With HSE, we obtain for a nanosheet of GeSe2 (germanium diselenide) (both in-plane lattice constants changed by +0.8%) a calculated bandgap of 0.64 eV. Calculations on ordered Ta0.25Nb0.75SSe [P3m1] (ε_biax = +3.6% in the (0001) plane) with PBE+D3(BJ) yield a strain component in the direction normal to (0001) of -1.921 %. Calculations on IrNiAs [P4/nmm] with PET-OMat-S (machine-learned potential) yield an elastic stiffness coefficient c44 of 42.83 GPa, an isotropic Poisson ratio (VRH) of 0.388, a polycrystalline longitudinal sound velocity of 4.532 km/s, a polycrystalline shear wave velocity of 1.937 km/s and a Debye temperature derived from elastic moduli of 273.2 K. Calculations on CuBiSe2 [Pmmn] (ε_biax = +1.6% in the (010) plane) with PBE+D3(BJ) (remark: doubtful) yield a strain component in the direction normal to (010) of -1.833 %. With r²SCAN, we obtain for B2 rubidium bromide (uniaxial strain ε = +1.5% along [110]) (remark: without LO-TO splitting) a highest Γ-point phonon frequency of 84 1/cm. In experiments on RbBr (Fm-3m), the highest zone-centre phonon is 88 cm⁻¹ (film, far-infrared transmission). With r²SCAN, we obtain for ordered AgGaTe0.5Se1.5 [Fmm2] a B0 of 54 GPa. Calculations on Ca2Mg4AsBi3 [Cm] (+2.4% uniaxial strain along [001]) with GGA-PBE yield a cell volume per atom of 29.2 Å³ per atom. Calculations on CaSO4 (calcium sulfate) [Pmn2_1] with GGA-PBE yield a cell volume per atom of 13.6 Å³ per atom. In the lab, CaSO4 (Cmcm) shows a volume of 12.73 Å³/atom (diffraction). Calculations on ordered W0.5Mo0.5S1.5Se0.5 [P3m1] (ε_biax = +1.2% in the (0001) plane) with LDA yield an average electron effective mass of 0.36 m_e. Calculations on ordered Cs0.5Rb1.5FBr [I4/mmm] with rSCAN yield a calculated bandgap of 4.73 eV. With PBE+D3, we obtain for L21 AuCuZn2 a density of states N(E) averaged over approximately EF ± 0.2 eV of 0.240 states/eV per atom and a ⟨vF⟩ of 13.72 10⁵ m/s. With PET-MAD-S 1.6 (machine-learned potential), we obtain for ordered W0.25Mo0.75 [P2/m] (remark: without LO-TO splitting) a highest Γ-point phonon frequency of 221 1/cm. With GGA-PBEsol, we obtain for Cd2ZnTe3 [I-4m2] (uniaxial strain ε = -1% along [001]) an average electron effective mass of 0.06 m_e. Calculations on ordered KCl0.5Br0.5 [R-3m] (ε_biax = +1% in the (0001) plane) with r²SCAN yield an average electron effective mass of 0.42 m_e. Calculations on CoPd [C2/m] with AM05 yield a magnetization M of 1.10 μB per atom. As measured, CoPd (alloy, Fm-3m) has a saturation moment per atom of 1.165 μB (magnetic induction). With GGA-PBEsol, we obtain for HfTiO4 [Pmn21] a cell volume per atom of 18.5 Å³ per atom. With SevenNet-l3i5+D3(BJ) (machine-learned potential), we obtain for SrPbTiSnO6 [P4mm] (remark: without LO-TO splitting) a highest Γ-point phonon frequency of 747 1/cm. Calculations on wurtzite GaAs [P63mc] with GGA-PBEsol yield an elastic stiffness coefficient c33 of 155.2 GPa, an elastic stiffness coefficient c44 of 34.45 GPa, an isotropic Poisson ratio (VRH) of 0.246, a hardness (Vickers, empirical estimate) of 6.452 GPa, a polycrystalline longitudinal sound velocity of 4.891 km/s and a polycrystalline shear wave velocity of 2.839 km/s. When GaAs (F-43m) is measured, the Poisson's ratio is 0.24, the Vickers hardness is 6.8 GPa (load 0.5 N, 295 K), the longitudinal speed of sound is 5.15 km/s (acoustic velocity for backward Brillouin scattering) and the transverse speed of sound is 3.35 km/s (300 K). With r²SCAN, we obtain for KCo2In9 [P6/mmm] (under 2 GPa pressure) a density of states N(E) averaged over approximately EF ± 0.4 eV of 0.269 states/eV per atom. With GGA-PBEsol, we obtain for GeSi2O6 [C2] (+1.5% uniaxial strain along [001], other dimensions held) an average electron effective mass of 0.54 m_e. With GFN1-xTB (tight binding), we obtain for CuI2 (copper(II) iodide) [P4/mmm] an elastic stiffness coefficient c44 of -1.28 GPa. With PET-MAD-S 1.6 (machine-learned potential), we obtain for HfMo2CN2 [P3m1] (under 2 GPa pressure) a cell volume per atom of 12.4 Å³ per atom. Calculations on Bi4PO4I [C2/m] (+2% biaxial strain in the (010) plane) with SevenNet-l3i5 (machine-learned potential) yield a cell volume per atom of 21.0 Å³ per atom. Calculations on RbCoTiF7 [Cmcm] with PBE+U yield a cell volume per atom of 13.9 Å³ per atom. Calculations on WSiGe [P3_212] with GGA-PBEsol yield a cell volume per atom of 14.1 Å³ per atom. Calculations on BaVSe3 [P63/mmc] (spins alternating (0001) planes) with GGA-PBEsol yield a cell volume per atom of 23.7 Å³ per atom. In experiments on BaVSe3 (P63/mmc), the volume is 24.87 Å³/atom (diffraction). With r²SCAN, we obtain for HfTaV2S8 [P2/m] (remark: doubtful: the cells may be in different spin or electronic states, so their differences needn't come from the stated change) a magnetization M of 0.23 μB per atom. Calculations on Ti2Nb3CrN6 [P3m1] with GGA-PBEsol yield a heat of formation of -1.36 eV atom⁻¹. With GGA-PBEsol, we obtain for ThAsTe [P4/nmm] a calculated bandgap of 0.00 eV. With PET-OMAD-S (machine-learned potential), we obtain for HfTaSi4 [F222] a B0 of 156 GPa. With HSE, we obtain for BaTiO2S [P4/mmm] a calculated minimum direct energy gap of 1.798 eV. With GGA-PBE, we obtain for BaSrTi2O6 [P4mm] (remark: without LO-TO splitting) a highest Γ-point phonon frequency of 721 1/cm.